DFT results

Within SevenNet-l3i5 (machine-learned potential), AlO$_{6}$Pb$_{2}$Ta (Fm$\bar{3}$m) is found to have a cell volume per atom of 12 Å³/atom.
Pd2CuAl (P4/mmm) was studied in r2SCAN meta-GGA, where its cell volume per atom equals 14 Å³/atom.
Within mBEEF, Ni2CuAl3 (Cmmm) is found to have a cell volume per atom of 12 Å³/atom.
BaPb$_{3}$S$_{4}$ (Cmmm) (-1.6% [010] uniaxial strain) was studied in PET-MAD-S 1.6 (machine-learned potential), where its cell volume per atom equals 28 Å³/atom.
Sn3Ge2C (I-4m2) (-1% uniaxial strain along [001]) was studied in HSE12s, where its cell volume per atom equals 24 Å³/atom.
Cl$_{6}$K$_{2}$LaRb (R3) (+4.5% [0001] uniaxial strain) was studied in r2SCAN meta-GGA, where its cell volume per atom equals 37 Å³/atom.
Si$_{7}$Sn (Pmm2) was studied in DFT (PBEsol), where its cell volume per atom equals 22 Å³/atom.
Within HISS+SOC, BaMg (Fd$\bar{3}$m) is found to have a cell volume per atom of 37 Å³/atom.
CdMg$_{3}$Zn (Imm2) (under 1.5 GPa) was studied in HSEsol, where its cell volume per atom equals 20 Å³/atom.
Co2Fe (C2/c) (+2.4% uniaxial strain along [010]) was studied in DFT (PBEsol), where its cell volume per atom equals 11 Å³/atom.
Within PET-OMat-S (machine-learned potential), lead dioxide (C2/m) (+2% [010] uniaxial strain) is found to have a cell volume per atom of 16 Å³/atom. In experiments on unstrained PbO2 (P42/mnm), the volume is 13.88 Å³/atom (diffraction).
Al$_{3}$Ga$_{2}$InN$_{6}$ (Cm) ((001) plane strained biaxially by -3%) was studied in PET-OMAD-S+D3(BJ) (machine-learned potential), where its cell volume per atom equals 11 Å³/atom.
Au$_{2}$ScSn (P4/mmm) was studied in SCAN, where its cell volume per atom equals 19 Å³/atom.
Cl$_{6}$CsMoNa (P312) ((0001) plane strained biaxially by +2.4%) was studied in r2SCAN meta-GGA, where its cell volume per atom equals 35 Å³/atom.
TaAu5 (P-62m) was studied in DFT (PBEsol), where its cell volume per atom equals 17 Å³/atom.
Within HSE12+SOC, scandium monotelluride (P$\bar{6}$m2) is found to have a cell volume per atom of 25 Å³/atom. Experimentally, ScTe (P63/mmc) has a volume of 24.71 Å³/atom (293 K, diffraction).
Within r2SCAN meta-GGA, Cu$_{2}$GePt$_{3}$ (Cmmm) is found to have a cell volume per atom of 14 Å³/atom.
BPd$_{2}$ (Pnnm) (+1% [001] uniaxial strain) was studied in PET-OMat-S (machine-learned potential), where its cell volume per atom equals 13 Å³/atom. Experiment gives unstrained BPd2 (Pnnm) a volume of 12.47 Å³/atom (diffraction).
Within HISS, GeHf$_{2}$ (I4/mcm) ((001) plane strained biaxially by -3%) is found to have a cell volume per atom of 18 Å³/atom.
CHfInTiV (Pmmm) was studied in r2SCAN meta-GGA, where its cell volume per atom equals 16 Å³/atom.
Within LAK, Ge$_{2}$LaNi$_{2}$Ta (P$\bar{3}$m1) is found to have a cell volume per atom of 18 Å³/atom.
Within SCAN, AsGa$_{2}$Sb (Pmn2$_{1}$) is found to have a cell volume per atom of 26 Å³/atom.
LiRhS$_{2}$ (P$\bar{3}$m1) was studied in WC, where its cell volume per atom equals 16 Å³/atom.
TaAu2 (I4/mmm) was studied in PET-OMAD-S (machine-learned potential), where its cell volume per atom equals 17 Å³/atom.
Within r2SCAN+SOC, AsB$_{2}$Bi$_{3}$In$_{2}$ (C2) is found to have a cell volume per atom of 26 Å³/atom.
AlC$_{2}$Hf$_{2}$Zr$_{3}$ (P3m1) was studied in r2SCAN meta-GGA, where its cell volume per atom equals 18 Å³/atom.
Pt8PdAu3 (C2/m) was studied in r2SCAN meta-GGA, where its cell volume per atom equals 16 Å³/atom.
Ag2Sb2Se3S3 (Cm) was studied in r2SCAN meta-GGA, where its cell volume per atom equals 24 Å³/atom.
KSnAs (R3m) was studied in r2SCAN meta-GGA, where its cell volume per atom equals 32 Å³/atom. As measured, KSnAs (P63mc) has a volume of 31.13 Å³/atom (diffraction).
Br$_{4}$OTlW (C2/m) ((100) plane strained biaxially by +0.8%) was studied in rVV10, where its cell volume per atom equals 27 Å³/atom.
Within PET-OMat-S (machine-learned potential), BeHg$_{2}$MgTe$_{4}$ (I$\bar{4}$2m) is found to have a cell volume per atom of 32 Å³/atom.
CSi$_{3}$ (P$\bar{3}$m1) was studied in HSE12s, where its cell volume per atom equals 15 Å³/atom.